| Compound | Symmetry | System | Theory | Remark | Result | experiment |
|---|---|---|---|---|---|---|
| SmAlO3 | Pnma | - | DFT-HSE06 | - | high-frequency relative permittivity 3.92 | - |
| orthopyroxene-type manganese metagermanate | - | - | LAK | - | E_f -1.97 eV/atom | - |
| corundum-type Ti2O3 | R-3c | - | HSEsol | - | E_f -3.15 eV/atom | formation enthalpy = -1521 kJ/mol (298 K, Kubaschewski thermochemical tables) |
| Cs2PdSe8 | I41/acd, No. 142 | on the r2SCAN+rVV10 structure | HLE17 | - | calculated E_gap 1.47 eV | - |
| spinel cadmium selenochromite | - | - | r2SCAN+D3 | D3 may have made this false | K_0 77 GPa | bulk modulus = 81 GPa (powder, 300 K, synchrotron XRD in helium) |
| calcium gadolinium oxoborate | Cm, No. 8 | - | optB86b-vdW | - | net magnetic moment μ 0.39 μB/atom | - |
| hcp Tm | P63/mmc | - | DFT-PBEsol | - | K_0 48 GPa | bulk modulus = 44.5 GPa (CRC handbook value) |
| cubic calcium titanium trioxide | - | - | DFT-PBE | - | E_f -3.08 eV/atom | CaTiO3 (orthorhombic perovskite, Pnma): formation enthalpy = -1660.6 kJ/mol (298 K) |
| zinc telluride | - | - | B3LYP | - | high-frequency relative permittivity 7.61 | electronic permittivity = 7.3 (zincblende) |
| GdPd3 | Pm-3m, No. 221 | - | revPBE+D3 | - | volume per atom 16.7 Å^3/atom | volume = 16.98 Å³/atom (diffraction) |
| trichromium dicarbide | Pnma, No. 62 | - | BLYP | - | K_0 284 GPa | bulk modulus = 319 GPa (polycrystal, ultrasonic interferometry) |
| bismoclite (bismuth(III) oxychloride) | - | - | vdW-DF3-opt2 | without LO-TO splitting | highest Γ-point phonon frequency 464 cm-1 | - |